Computed values

Task: estimate the r2SCAN result for Al2 Hf1 O6 Sr1 (I-42m) (on the lattice of BaAl2HfO6).
Answer: mean NN distance 2.010 Å and ⟨d_NN⟩ (Sr site, 12-fold coordination) 2.701 Å

Q: What does AM05 give for F4 Pb1 Zn1 (Cmc21)?
A: The conduction-band effective mass is 0.87 m0.

Task: estimate the LDA result for CdZn6Se3Te4 (R3m) (remark: doubtful: the gap is so narrow that the bands may be crossed or inverted).
Answer: theoretical minimum direct band gap 0.045 eV

Q: What does LDA give for PbSn4Se5 (I4/mmm) (-1.6% biaxial strain in the (001) plane)?
A: The theoretical band-gap energy is 0.00 eV.

Q: What does PBEsol give for C5 Ge1 Pb5 Sn1 (Cm) (+2% biaxial strain in the (001) plane)?
A: The maximum first-shell bond length around germanium is 2.648 Å and the strain perpendicular to the (001) plane is -0.938 %.

Task: estimate the PBEsol result for Fe2 Mn1 Pd4 Pt5 (Pmm2).
Answer: E_f -0.19 eV/atom

Q: What does PET-OMat-S (machine-learned potential) give for Al2 B3 N3 P2 (Cm)?
A: The E_f is -0.59 eV/atom.

Q: What does LAK give for ordered In0.5Ga0.5N (Pmn21)?
A: The theoretical band-gap energy is 1.01 eV.
Experimentally, In0.5Ga0.5N (alloy, wurtzite, P63mc) has a band gap of 1.75 eV (film, 295 K, optical absorption).